DFT results

* tetragonal Ag₆GeSO₈ (I4₁/amd, #141), -1% biaxial strain in the (001) plane: MS-PBEl V/N 14.2 Å3/atom; vs observed: unstrained Ag6GeSO8 (I41/amd): volume 14.42 Å³/atom (diffraction)
* tetragonal YbMn₂Ge₂ (I4/mmm, #139), -0.8% biaxial strain in the (001) plane: r2SCAN (remark: not the ground state) V/N 18.5 Å3/atom; vs observed: unstrained YbMn2Ge2 (I4/mmm): volume 17.89 Å³/atom (diffraction)
* In3BP4 (Imm2), +2.4% biaxial strain in the (001) plane: PBEsol V/N 22.8 Å3/atom
* orthorhombic CN₂OSe₂ (P2₁2₁2₁, #19): r2SCAN+D3(BJ) V/N 18.2 Å3/atom
* C8H12O4 (P-1), at 8 GPa: r2SCAN+D3(BJ)-ATM V/N 6.4 Å3/atom; vs observed: C8H12O4 (P-1) at ambient pressure: volume 8.83 Å³/atom (296 K, diffraction)
* monoclinic C₆H₄BrNO (P2₁, #4), at 4 GPa: r2SCAN+D4 V/N 9.7 Å3/atom; vs observed: C6H4BrNO (P21) at ambient pressure: volume 11.84 Å³/atom (100 K, diffraction)
* tetragonal Sn₂ZrPbO₆ (P4mm, #99), at 2.5 GPa: MACE-MPA-0+D3(BJ) (machine-learned potential) V/N 14.1 Å3/atom
* tetragonal ordered Sn₀.₅Ge₀.₅O₂ (I-4, #82): r2SCAN V/N 18.8 Å3/atom
* Mg3Zn3S4Se2 (P3m1), -1% uniaxial strain along [1-100]: HSE06 V/N 22.3 Å3/atom
* monoclinic ordered Hf₀.₅Ti₀.₅NbSi₄ (P2, #3): rev-vdW-DF2 V/N 15.0 Å3/atom
* tetragonal Co₂Pt₂PdNi (P4mm, #99), +0.75% biaxial strain in the (001) plane: EAM (force field) V/N 12.9 Å3/atom
* tetragonal Ni₂AuAl (P4/mmm, #123): r2SCAN V/N 12.8 Å3/atom
* monoclinic ordered Sb₃Te₀.₅Se₁.₅ (Pm, #6), +3.6% biaxial strain in the (100) plane: PBEsol V/N 29.5 Å3/atom
* tetragonal ordered CaSrSi₀.₅Ge₀.₅ (P-4m2, #115), at 4.5 GPa: HSE06 V/N 30.6 Å3/atom
* orthorhombic ordered In₀.₅Ga₁.₅AsBi (Pmm2, #25): PBEsol V/N 28.4 Å3/atom
* rhombohedral ordered Mg₀.₆Hg₀.₄Se₀.₂Te₀.₈ (R3m, #160), -2% biaxial strain in the (0001) plane: PBEsol V/N 31.7 Å3/atom
* hexagonal Ti₃Co₁₃ (P-6m2, #187): PBEsol V/N 11.0 Å3/atom
* alpha′-Ag₃In (Pm-3m, #221), +2.4% uniaxial strain along [111]: PBEsol V/N 17.9 Å3/atom; vs observed: unstrained Ag3In (Pm-3m): volume 17.79 Å³/atom (diffraction)
* tetragonal CrRu₈ (I4/mmm, #139): PET-OMat-S (machine-learned potential) V/N 13.6 Å3/atom
* tetragonal Pb₂MgNSb (P4/mmm, #123): PBEsol V/N 22.5 Å3/atom
* RbGeCl3 (R-3): r2SCAN V/N 37.1 Å3/atom; vs observed: RbGeCl3 (P21/m): volume 30.86 Å³/atom (diffraction)
* monoclinic Y₂In₄O₉ (Cm, #8): PBEsol V/N 12.7 Å3/atom
* tetragonal Rh₂CoBi (I4/mmm, #139), spins parallel: r2SCAN V/N 15.5 Å3/atom
* Ga2AlN2P (Imm2): LDA V/N 13.6 Å3/atom